DFT results

triclinic Nb3Te5 (space group P1) by HSE06 hybrid DFT → theoretical E_gap 0.00 eV
HfZrFe (space group C2/m) by r2SCAN meta-GGA → number of electrons in occupied 5d states per Hf atom 3.0, Hf 5d-band center vs. E_F (occupied states) -1.86 eV, number of electrons in occupied 4d states per Zr atom 3.2, Zr 4d-band center vs. E_F (occupied states) -1.70 eV, number of electrons in occupied 3d states per Fe atom 6.9, Fe 3d-band center vs. E_F (occupied states) -1.90 eV
trigonal Cs3NaBe2H8 (space group P-3m1) by HSE06 hybrid DFT → theoretical minimum direct energy gap 5.41 eV, theoretical band gap with SOC 5.31 eV
hexagonal HfNiSi (space group P63mc) by HSE06 hybrid DFT → theoretical band gap with SOC 0.00 eV
Li2PbNpBr8 (space group P-1) by r2SCAN+U → energy above the convex hull 32 meV per atom, density 4.56 g cm⁻³
monoclinic LaPdAl11 (space group C2/m) by r2SCAN meta-GGA → La 5d partial density of states at the Fermi level per eV per La atom 0.67, La 4f partial density of states at the Fermi level per eV per La atom 0.19, Pd 4d partial density of states at the Fermi level per eV per Pd atom 0.21, Al 3p partial density of states at the Fermi level per eV per Al atom 0.25
MgMoO4 (space group I41/amd) by HSE06 hybrid DFT → theoretical E_gap 5.18 eV [experimental value: MgMoO4 (C2/m): band gap = 4.97 eV (single crystal, optical absorption edge)]
Mo3Rh2Pt2 (space group P-1) by r2SCAN meta-GGA → imaginary part of the dielectric constant due to interband transitions at 0.5 eV 150, imaginary part of the dielectric constant due to interband transitions at 0.75 eV 97, imaginary part of the dielectric constant due to interband transitions at 1 eV 69, imaginary part of the dielectric constant due to interband transitions at 1.25 eV 54, imaginary part of the dielectric constant due to interband transitions at 1.5 eV 50, imaginary part of the dielectric constant due to interband transitions at 2 eV 39
KMn5Se8 (space group C2/m) by r2SCAN meta-GGA → principal component of the electric field gradient at the potassium site 1.44 ×10²¹ V/m², η of the EFG at K 0.93, K quadrupolar coupling constant C_Q (absolute value) 2.09 MHz, position of the highest-frequency peak in the potassium NQR spectrum 1.19 MHz
Cs2NaCuCl6 (space group Fm-3m) by HSE06 hybrid DFT → theoretical E_gap 1.44 eV
Au4GaBi2Sb (space group P2/m) by r2SCAN meta-GGA → ρλ along the worst axis 12.9 ×10⁻¹⁶ Ω m²
cubic Cs2RbCoH6 (space group Fm-3m) by HSE06 hybrid DFT → theoretical E_gap 4.23 eV
Ba2RuAgN (space group P4/mmm) by r2SCAN+rVV10 → Ba 5d partial density of states at the Fermi level per eV per Ba atom 0.47, Ru 4d partial density of states at the Fermi level per eV per Ru atom 0.60, Ag 4d partial density of states at the Fermi level per eV per Ag atom 0.015, N 2p partial density of states at the Fermi level per eV per N atom 0.21
PdAg5 (space group Immm) by r2SCAN meta-GGA → imaginary part of the dielectric constant due to interband transitions at 3 eV 5.7, imaginary part of the dielectric constant due to interband transitions at 5 eV 3.2
triclinic Ba2Sr2Ca3 (space group P-1) by r2SCAN meta-GGA → elastic constant C45 2.4 GPa, elastic constant C46 2.9 GPa, elastic constant C56 0.3 GPa
orthorhombic SrLa3MgAlO8 (space group Amm2) by r2SCAN meta-GGA → Pugh's ductility index (B/G) 1.71, v_l 6.65 km/s, S-wave velocity V_S 3.81 km/s, Debye-averaged speed of sound 4.23 km/s, T_D 534 K, minimum phonon thermal conductivity 1.4 W/m-K
orthorhombic CuMgScSe3 (space group Cmcm) by HSE06 hybrid DFT → theoretical E_gap 1.48 eV
hexagonal YPtIn (space group P-62m) by r2SCAN meta-GGA → imaginary part of the dielectric constant due to interband transitions at 0.5 eV 34, imaginary part of the dielectric constant due to interband transitions at 0.75 eV 23, imaginary part of the dielectric constant due to interband transitions at 1 eV 22, imaginary part of the dielectric constant due to interband transitions at 1.25 eV 19, imaginary part of the dielectric constant due to interband transitions at 1.5 eV 18, imaginary part of the dielectric constant due to interband transitions at 2 eV 17
monoclinic Ca2Pt2Au (space group C2/c) by r2SCAN meta-GGA → average QTAIM charge of Ca 1.41 e, average QTAIM charge of Pt -1.04 e, average QTAIM charge of Au -0.75 e
triclinic KTiBr3 (space group P1) by r2SCAN+U+rVV10 → elastic constant C44 6.4 GPa, elastic constant C55 7.7 GPa, elastic constant C66 7.5 GPa, elastic constant C14 0.1 GPa, elastic constant C15 0.1 GPa, elastic constant C16 -0.4 GPa
NiPd4Cu5 (space group P4/mmm) by r2SCAN meta-GGA → density of electronic states at ε_F 0.55 per eV per atom
monoclinic AgBi3Te5 (space group C2/m) by r2SCAN+rVV10 → volume 33.0 Å3/atom
tetragonal CsNdF4 (space group P4/mmm) by HSE06 hybrid DFT (remark: 4f levels left out) → theoretical E_gap 7.87 eV
Ti5MnGa2 (space group I4/mmm) by r2SCAN meta-GGA → ρλ along the worst axis 29.6 ×10⁻¹⁶ Ω m², spin polarization of the current 22 %